BiGa(BO3)2 (#148) by r2SCAN → magnetic moment 0.0 μB per atom
LiSrAlAs2 (P2/m) by r2SCAN → volume 23 Å³ per atom
MnGeIrO6 (#113) by r2SCAN → largest atomic moment 2.45 μB, magnetisation 0.00 T, lead of parallel spins over the best other order -43 meV per magnetic atom
NH4H2PSe2 (#67) by r2SCAN+D4 → formation energy -0.3 eV per atom
CuZrTe2Cl6 (#2) by r2SCAN+rVV10 → density 3.57 g/cm³, energy above competing phases 38 meV/atom, cohesive energy 3.59 eV/atom
Lu2PtS4 (#65) by r2SCAN → volume 21 Å³ per atom
KCuAu4S3 (#72) by r2SCAN+rVV10 → calculated band gap 1.8 eV
PdPb9 (#87) by r2SCAN → density 10.86 g/cm³, cohesive energy 3.01 eV/atom, states at Fermi level 0.499 per eV per atom
terbium oxytelluride (#139) by PBE → volume 20 Å³ per atom; vs experiment: volume 19.32 Å³/atom (diffraction)
NaMoF4 (#14) by r2SCAN → volume 14 Å³ per atom
Rb3BAs2 (#15) by r2SCAN+rVV10 → volume 34 Å³ per atom; vs experiment: volume 34.62 Å³/atom (diffraction)
Tb2PtAl6Si4 (#166) by PBE → volume 20 Å³ per atom; vs experiment: volume 19.55 Å³/atom (293 K, diffraction)
KCr3Se3S2 (#12) by PBE → formation energy -0.8 eV per atom
titanium disulfide (#205) by PBE → density 3.43 g/cm³, energy above competing phases 321 meV/atom, cohesive energy 4.78 eV/atom, states at Fermi level 0.32 per eV per atom; vs experiment: TiS2 (C6, P-3m1): density 3.27 g/cm³; TiS2 (P-3m1): cohesive energy 4.94 eV per atom (heats of formation)
K3LiSiS4 (C2) by PBE → volume 27 Å³ per atom
RuBe2 (#129) by r2SCAN → volume 10 Å³ per atom